Computed values

[r2SCAN meta-GGA] monoclinic BaNi2Ga2 (#12): volume = 21 Å³ per atom
[r2SCAN meta-GGA] tetragonal Mg2CdZn2Te5 (#119): volume = 32 Å³ per atom
[DFT (PBEsol)] rhombohedral ScIn2AlN4 (#160): volume = 11 Å³ per atom
[r2SCAN+SOC] hexagonal Li6AsBi (#187): volume = 19 Å³ per atom
[r2SCAN meta-GGA] rhombohedral GaAlPAs (#160): volume = 22 Å³ per atom
[DFT (PBEsol)] CsRbTeF6 (P3), +1% biaxial strain in the (0001) plane: volume = 19 Å³ per atom
[r2SCAN meta-GGA] tetragonal ordered Cd0.25Mg0.75O (#115): volume = 13 Å³ per atom
[BEEF-vdW] trigonal KPdO6Br (#149): volume = 15 Å³ per atom
[PET-OMat-S (machine-learned potential)] Hf4SnPbAs6 (I-42m): volume = 21 Å³ per atom
[r2SCAN meta-GGA] orthorhombic HfNbTi2N4 (#65): volume = 10 Å³ per atom
[HSE06 hybrid DFT] monoclinic BaSrBi2O2Te3 (#8): volume = 30 Å³ per atom
[HSE06 hybrid DFT] tetragonal V2In (#139): volume = 16 Å³ per atom
[DFT (PBEsol)] rhombohedral Ga4BP4Sb (#160), external pressure of 6 GPa: volume = 19 Å³ per atom
[rigid-ion Morse (force field)] MgAl2O4 spinel, biaxially strained by -0.8% in the (111) plane: volume = 9 Å³ per atom; vs experiment: unstrained MgAl2O4 (Fd-3m): volume 9.45 Å³/atom (diffraction)
[DFT (PBEsol)] monoclinic MgSeF (#12): volume = 19 Å³ per atom
[DFT (PBEsol)] tetragonal Lu2VAsO8 (#119): volume = 13 Å³ per atom